According to r2SCAN, ZnHgSeTe (P3m1) has a cell volume per atom of 28.9 Å³ per atom.
At the PBE0@PBE level, GeSiO4 (Pmma) shows a calculated VBM–CBM gap of 6.83 eV.
At the PBEsol level, ZrTiAs2 (P3m1) (P3m1 atomic arrangement with 32% mixed pairs) shows a cell volume per atom of 18.4 Å³ per atom.
At the PBE level, LuNiB4 (Pbam) shows an enthalpy of formation of -0.57 eV/atom.
According to rVV10, Zr2Si4C5 (R-3m) has a length of lattice vector a of 3.153 Å, a cell parameter along the c axis of 46.66 Å, a density of 4.401 g/cm3 and an average nearest-neighbor distance of 2.013 Å.
At the PBE+D3(BJ) level, CdIn2HfO4 (P-3m1) shows an enthalpy of formation of -1.60 eV/atom.
At the PBE+U level, LiHgCrF6 (P-31c) shows an enthalpy of formation of -2.66 eV/atom.
According to PBE, MoMn3O8 (P2/m) (-1% isotropic strain within the (001) plane) has a calculated VBM–CBM gap of 0.00 eV.
At the EAM (force field) level, Co2Ni2Cu (R-3m) (+3% isotropic strain within the (0001) plane) shows a cell volume per atom of 11.6 Å³ per atom.
According to r2SCAN, a sheet of VOBr (on the lattice of TiOBr) has an E_vac − E_VBM of 5.82 eV.
According to optB88-vdW, In2PSb (P3m1) has an enthalpy of formation of -0.10 eV/atom.
According to r2SCAN, GeO2 (Fm-3m) (remark: doubtful: the gap is so narrow that the bands may be crossed or inverted) has a calculated VBM–CBM gap of 0.07 eV. In experiments on GeO2 (rutile, P42/mnm), the band gap is 4.68 eV (10 K, optical absorption).
At the PBE level, WMoN2 (P3m1) (+2% biaxial strain in the (10-10) plane, other dimensions held) shows a DOS near EF (about ±0.2 eV) of 0.732 states/eV per atom, an E_strain of 19.91 meV atom⁻¹ and an average in-plane stress (tensile positive) of 12.95 GPa.
According to PBE0, Sr2GeMnO6 (P-3m1) (remark: not the ground state) has a calculated VBM–CBM gap of 4.75 eV.
At the PBE level, Mo10Ge3Si3 (Fmm2) (-1.2% strain applied along the [100] axis) shows a calculated VBM–CBM gap of 0.00 eV.
At the vdW-DF-C09 level, In4Te2SeS (P3m1) shows a cell volume per atom of 31.5 Å³ per atom.
At the PET-OMAD-S (machine-learned potential) level, hexagonal close-packed potassium shows a cell volume per atom of 71.0 Å³ per atom. Experiment gives K (Im-3m) a volume of 71.77 Å³/atom (66 K, diffraction).
According to vdW-DF-cx, SnWS2Se2 (P-6m2) has a calculated VBM–CBM gap of 0.00 eV.
According to PET-OMat-S (machine-learned potential), Ta2NbMoCo8 (P3m1) (remark: without LO-TO splitting) has a highest Γ-point phonon frequency of 364 1/cm.
At the GFN1-xTB (tight binding) level, GeSi2N4 (Pm) (+3% strain applied along the [100] axis) shows a cell volume per atom of 11.9 Å³ per atom.
According to GW (G0W0@PBE), Pb2HfZrO6 (P4/mmm) (at 6 GPa) has a calculated VBM–CBM gap of 2.73 eV.
At the PBEsol level, Ag2ZnSnTe4 (Ama2) shows a cell volume per atom of 31.3 Å³ per atom.
According to PBE, ZnSnCTe (I212121) has a length of lattice vector a of 5.375 Å, a lattice constant b of 5.493 Å, a cell parameter along the c axis of 12.14 Å, a density of 6.000 g/cm3, an average nearest-neighbor distance of 2.303 Å and a minimum first-shell distance around Sn of 2.227 Å.
According to PBEsol, BaCaHf2O6 (P4/mmm) has an elastic tensor component C33 of 365.3 GPa, an elastic tensor component C44 of 66.94 GPa, a Poisson's ratio from the Hill-averaged bulk and shear moduli of 0.269, a longitudinal wave speed cL in a polycrystal of 6.318 km/s, a shear sound speed (polycrystalline) of 3.550 km/s and a θD^el of 489.6 K.